{"formula": "ammonium azide", "sg": "#53", "xc": "r2SCAN with spin–orbit coupling", "band gap Eg including spin-orbit coupling (r2SCAN) [eV]": 4.60}
{"formula": "CaAtBr", "sg": "#12", "xc": "r2SCAN with spin–orbit coupling", "band gap Eg including spin-orbit coupling (r2SCAN) [eV]": 3.24}
{"formula": "GaBa2LiS4", "sg": "#11", "xc": "r2SCAN with spin–orbit coupling", "band gap Eg including spin-orbit coupling (r2SCAN) [eV]": 2.52, "measured": "band gap = 3.54 eV (diffuse reflectance)"}
{"formula": "C8H10K2O10", "sg": "#14", "xc": "r2SCAN with spin–orbit coupling", "band gap Eg including spin-orbit coupling (r2SCAN) [eV]": 4.90}
{"formula": "TaBaAsO6", "sg": "#149", "xc": "r2SCAN with spin–orbit coupling", "band gap Eg including spin-orbit coupling (r2SCAN) [eV]": 2.98}
{"formula": "BaLu2Te4", "sg": "Pnma", "xc": "r2SCAN with spin–orbit coupling", "band gap Eg including spin-orbit coupling (r2SCAN) [eV]": 0.80}
{"formula": "ZnLiAsS4", "sg": "#82", "xc": "r2SCAN with spin–orbit coupling", "band gap Eg including spin-orbit coupling (r2SCAN) [eV]": 2.31}
{"formula": "Ba4SiBr4", "sg": "#12", "xc": "r2SCAN with spin–orbit coupling", "band gap Eg including spin-orbit coupling (r2SCAN) [eV]": 0.72}
{"formula": "RbCuThS3", "sg": "Cmcm", "xc": "r2SCAN with spin–orbit coupling", "band gap Eg including spin-orbit coupling (r2SCAN) [eV]": 2.24}
{"formula": "TiSrBaO4", "sg": "#107", "xc": "r2SCAN with spin–orbit coupling", "band gap Eg including spin-orbit coupling (r2SCAN) [eV]": 2.32}
{"formula": "PtZnTeO6", "sg": "#163", "xc": "r2SCAN with spin–orbit coupling", "band gap Eg including spin-orbit coupling (r2SCAN) [eV]": 2.05}
{"formula": "half-Heusler LiMgP", "sg": "F-43m", "xc": "r2SCAN with spin–orbit coupling", "band gap Eg including spin-orbit coupling (r2SCAN) [eV]": 1.89, "measured": "band gap = 2.43 eV (optical)"}